Computed values

tetragonal ordered Cd0.5Zn0.5S in P-4m2, (001) plane strained biaxially by +2.4% by PET-OMAD-S+D3(BJ) (machine-learned potential) (remark: without LO-TO splitting) => highest-frequency Γ mode without LO–TO splitting 304 cm-1
hexagonal molybdenum phosphide in P-6m2, (10-10) plane strained biaxially by +1.5% by DFT-r2SCAN (remark: without LO-TO splitting) => highest-frequency Γ mode without LO–TO splitting 397 cm-1 [experiment: unstrained MoP (P-6m2): highest zone-centre phonon = 409 cm⁻¹ (single crystal, Raman at room temperature)]
cubic Zr4CN3 in Pm-3m by DFT-PBEsol (remark: without LO-TO splitting) => highest-frequency Γ mode without LO–TO splitting 548 cm-1
tetragonal lithium indium oxide in I41/amd, (001) plane strained biaxially by +1% by DFT-PBEsol (remark: without LO-TO splitting) => highest-frequency Γ mode without LO–TO splitting 516 cm-1